RPBE run on B2 FeAl, -1% uniaxial strain along [001] finished: volume = 12.2 Å³/atom [lab value: unstrained FeAl (Pm-3m): volume = 12.32 Å³/atom (diffraction)]
LDA run on TiMo (No. 65), +0.5% uniaxial strain along [010] finished: volume = 15.1 Å³/atom